Calculated properties

| Formula | Symmetry | System | Method | Result | observed |
|---|---|---|---|---|---|
| Ba3Th2ZrAs6 | C2/m | - | r²SCAN+rVV10 | mh* along a 0.35 mₑ; effective mass of holes in the b direction 0.36 mₑ; effective hole mass along the ab-plane normal 0.70 mₑ | - |
| Fe3Ni6Zn | P21/m | - | DFT (r2SCAN) | V/N 11.1 Å³ per atom | - |
| ZnSe | R3m, No. 160 | - | hybrid DFT (HSE06) | calculated smallest valence-to-conduction band separation at the same k-point 2.43 eV; calculated Eg^SOC 2.29 eV; calculated smallest direct gap including spin–orbit coupling (SOC) 2.29 eV | ZnSe (F-43m): band gap 2.82 eV; ZnSe (phase not stated): band gap 2.81 eV (single crystal, 80 K, direct, optical absorption) |
| C11H20Cl3GaN2 | P-1, No. 2 | - | r²SCAN+rVV10 | principal EFG component Vzz at the Ga site -7.36 ×10²¹ V/m²; ηQ(Ga) 0.22; Ga NQCC (absolute value) 30.4 MHz; highest NQR transition frequency for Ga 15.3 MHz | - |
| ZnHfTeO6 | P-31c, No. 163 | - | DFT (r2SCAN) | electron effective mass in the ab plane 0.38 mₑ; electron effective mass along [001] 0.52 mₑ | - |
| Pd6Ge2Si | P-62m, No. 189 | - | DFT (r2SCAN) | heat of formation -0.60 eV atom⁻¹ | - |
| RhPt3 | I4/mmm | - | DFT (r2SCAN) | Rh-projected spin moment magnitude from a calculation with spin-orbit coupling 0.80 μB; Pt-projected spin moment magnitude from a calculation with spin-orbit coupling 0.29 μB; net μ_spin (SOC) 1.61 μB per formula unit | - |
| SrMg2Pt | Cmcm | - | DFT (r2SCAN) | distance between the nearest magnesium and platinum atoms 2.74 Å; distance between the nearest strontium and platinum atoms 3.19 Å | - |
| Cr2MoO8 | Cmm2, No. 35 | - | r²SCAN+U+rVV10 | net spin moment 0.00 μB/atom | - |
| Ir2Ga5 | C2/c, No. 15 | - | DFT (r2SCAN) | reflectivity at 450 nm 48 %; reflectivity at 550 nm 49 %; reflectivity at 633 nm 52 %; reflectivity at 650 nm 52 % | - |
| LaIrGe3 | I4mm | - | DFT (r2SCAN) | imaginary part of the interband dielectric function at 0.5 eV 22; imaginary part of the interband dielectric function at 0.75 eV 25; imaginary part of the interband dielectric function at 1 eV 26; imaginary part of the interband dielectric function at 1.25 eV 20; imaginary part of the interband dielectric function at 1.5 eV 28; imaginary part of the interband dielectric function at 2 eV 23 | - |
| SrSn2F11 | Cmmm, No. 65 | tin-119 Mössbauer spectra | DFT (r2SCAN) | Sn isomer shift δ (vs. CaSnO3 or SnO2) -0.27 mm/s; nuclear quadrupole splitting of Sn -1.61 mm/s; principal EFG component Vzz at the Sn site 19.4 ×10²¹ V/m²; ηQ(Sn) 0.09 | - |
| VO(PO4) | P4/n | - | r²SCAN+rVV10 | average electron effective mass 6.20 mₑ | - |
| Bi2AuNpO8 | P-1, No. 2 | - | DFT (r2SCAN) | distance between the nearest neptunium and oxygen atoms 1.86 Å; distance between the nearest gold and oxygen atoms 2.00 Å; distance between the nearest bismuth and oxygen atoms 2.17 Å | - |
| Sc2Se3 | P21/m | - | r²SCAN+rVV10 | avg. Bader vol. (Sc) 10.8 Å^3; avg. Bader vol. (Se) 33.3 Å^3 | - |
| C20H32MnN6O12 | P-1, No. 2 | - | r²SCAN+rVV10 shifted to the HSE06 gap | 589 nm refractive index along an indicatrix axis inclined at 22° to a 1.47; real part of the refractive index at 589 nm with the electric field 50° off the b axis 1.66; n(589 nm) at 45° from c 1.77 | - |